First-principles data

According to GGA-PBEsol, Li6 N8 Nb1 Sr4 Ta1 in C2, no. 5 has a directional harmonic mean hole mass ⟨1/mh*⟩⁻¹ of 1.791 m₀ and a median optical transition energy of 5.729 eV.

According to EAM (force field), the Zr-Co-Ni compound Zr2Co2Ni in Immm, no. 71 (-1.6% biaxial strain in the (001) plane) has a volume per atom of 14.8 Å3/atom.

At the PET-OMAD-S (machine-learned potential) level, chalcopyrite AgInSe2 (+1% biaxial strain in the (110) plane, other dimensions held) shows an E(ε) − E(0) of 1.913 meV/atom and an average of the two in-plane principal stresses (tension taken as positive) of 1.095 GPa.

According to HSE12s, Cu5WSi4 in P4/mmm has a volume per atom of 13.3 Å3/atom.

At the HSE level, hexagonal close-packed Al shows a longitudinal wave velocity of the polycrystalline aggregate of 6.306 km/s, a polycrystalline transverse sound velocity of 2.842 km/s and a θD^el of 375.5 K. In experiments on Al (Fm-3m), the longitudinal speed of sound is 6.26 km/s (293 K, isotropic solid). In experiments on Al (fcc, Fm-3m), the transverse speed of sound is 3100 m/s (293 K) and the Debye temperature is 390 K (298 K).

At the GGA-PBEsol level, the copper indium fluoride Cu5InF8 in C2/m, no. 12 (remark: doubtful: it relaxed to a cell whose proportions differ from the given one's by over 8%) shows a volume per atom of 13.7 Å3/atom.

At the rVV10 level, C24H18NPS in P-1 (at 2 GPa) shows a distance from N to its farthest first-shell neighbor of 1.426 Å and a volume change of -9.603 %.

According to rigid-ion Morse (force field), LiAlO2 in P63/mmc (at 4 GPa) has a volume per atom of 9.7 Å3/atom. Experimentally, LiAlO2 (P41212) at ambient pressure has a volume of 10.43 Å³/atom (345 K, diffraction).

At the SOGGA level, ReTi2S2Se4 in P3m1 shows a density of states within about 0.2 eV of the Fermi energy of 0.406 states/eV per atom.

According to rev-vdW-DF2, the chromium palladium telluride Cr2PdTe6 in P-31m, no. 162 (+0.5% uniaxial strain along [11-20]) has a unit cell dimension a of 6.725 Å, a unit cell dimension c of 5.779 Å, a ρ of 7.133 g/cm³, a mean nearest-neighbour distance of 2.686 Å, a minimum distance from Cr to its nearest neighbors of 2.679 Å and a distance from Cr to its farthest first-shell neighbor of 2.682 Å.

According to GGA-PBEsol, Rh3NiAl6 in Amm2 (at 8 GPa) has a density of states within about 0.2 eV of the Fermi energy of 0.431 states/eV per atom.

According to r²SCAN, the Ti-Pd-Au compound TiPdAu in I4mm, no. 107 (-3% uniaxial strain along [110], other dimensions held) (remark: doubtful) has an E(ε) − E(0) of 15.79 meV/atom.